## MgNi2TaO6 [R3, no. 146]
r2SCAN results
total magnetic moment per atom: 0.3 μB/atom

## PtAg5 [P-62m, no. 189]
HSE06 results
remark: doubtful: it includes the strain energy of another functional's geometry
formation enthalpy: 0.0 eV atom⁻¹

## Ir3Ni2Cu [P3m1, no. 156]
TM results
density of states N(E) averaged over approximately EF ± 0.2 eV: 1.331 states/eV per atom

## Ru2GeSi [P21], -1.2% biaxial strain in the (010) plane
PBEsol results
remark: doubtful: the gap is so narrow that the bands may be crossed or inverted
theoretical min. direct gap: 0.251 eV
measured: unstrained RuSi0.5Ge0.5 (alloy, P213): band gap = 0.2 eV (electrical transport)

## C10H12Br2CuN4O2 [P-1, no. 2]
GW (G0W0 from r2SCAN) results
theoretical band-gap energy: 3.3 eV

## TaV2Ni6Cd3 [Cmmm, no. 65]
r2SCAN results
mass per unit volume: 9.896 g/cm3
mean NN distance: 2.553 Å
cell parameter a: 3.851 Å
lattice parameter b: 11.62 Å
unit-cell edge length c: 7.292 Å
mean bond length between the Cd site and its 12 nearest neighbours: 2.745 Å

## MgAl2GeN4 [I-42m]
SG4 results
lowest Γ-point phonon frequency excluding acoustic modes (imaginary reported as negative): 278.5 1/cm
average high-frequency dielectric constant: 4.919
long-wavelength refractive index n∞ averaged over polarisation directions: 2.218
extraordinary minus ordinary refractive index: 0.051

## Cd4ZnSe3STe [C2, no. 5], ordered, space group C2, 50% unlike pairs
r2SCAN results
atomic volume: 28 A^3/atom